Simulation summary

DFT-PBEsol predicts that B3 AlSb(110) (thickness t = 8.8 Å) has an ionization potential of 4.9 eV. As measured, it has an ionisation energy of 5.22 eV ((110) face).

DFT-HSE06 predicts that ZnCd3S2Se2(010) (space group Cm, monoclinic) (thickness t = 10.3 Å) has an ionization potential of 6.5 eV.

DFT-PBEsol gives Al3P2As(010) (space group Imm2, orthorhombic) (thickness t = 17.6 Å) an ionization potential of 5.5 eV.

HSE03 predicts that a nanosheet of Sb2Te3 (space group Pnma, orthorhombic) (2-layer slab) has an ionization potential of 4.8 eV.

MS2 predicts that a sheet of Tl4HF3 (remark: doubtful) has an ionization potential of 4.5 eV.

rSCAN predicts that the (100) surface of zirconium oxide ZrO2 (space group Pca2_1, orthorhombic) (thickness t = 7.9 Å) (remark: doubtful: a label or description may not fit the structure that was computed) has an ionization potential of 7.7 eV.

DFT-PBE predicts that a neutral As-on-P antisite (As_P) (site 1 of 3) in a sheet of Si2AsP (supercell of 36 atoms) (remark: doubtful) has an ionization potential of 5.6 eV.

DFT-PBEsol gives the (110) surface of LaVN2F2 (space group Imma) (8.0 Å film) an ionization potential of 5.5 eV.